| crystal | symmetry | system | measured | functional | remark | result |
|---|---|---|---|---|---|---|
| Na$_2$CuGaF$_6$ | C2/m, #12 | at the lattice parameters of Ag$_2$CuGaF$_6$ | - | DFT (r2SCAN) | without LO-TO splitting | ω$_{max}$(Γ) 539 cm^-1 |
| Pt$_3$PdSi$_2$ | C222, #21 | - | - | PET-MAD-S 1.6 (machine-learned potential) | doubtful | ΔE$_f$ -0.7 eV per atom |
| MgLa$_2$SiO$_6$ | I4/m, #87 | - | - | DD-r2SCANH+SOC | - | calculated minimum direct band gap 5.940 eV |
| MoPt$_3$ | Pmmn, #59 | - | - | DFT (PBEsol) | - | volume per atom 15 Å³/atom |
| t-hafnium dioxide | - | (001)-plane biaxial strain: -2.4% | unstrained HfO2 (P21/c): highest zone-centre phonon = 773 cm⁻¹ (Raman scattering) | DFT (PBEsol) | without LO-TO splitting | ω$_{max}$(Γ) 725 cm^-1 |
| CdAlSbSe | R3m, #160 | (0001)-plane biaxial strain: -2.4% | - | hybrid DFT (HSE06) | - | calculated bandgap 1.1 eV |
| BaSb2B2O7 | R32 | - | - | DFT (PBEsol) | - | static dielectric constant κ 17 |
| Pb$_4$ZnS$_3$Se$_2$ | R3m, #160 | at the lattice parameters of Pb$_4$CdS$_3$Se$_2$ | - | hybrid DFT (HSE06) | - | calculated bandgap 1.2 eV |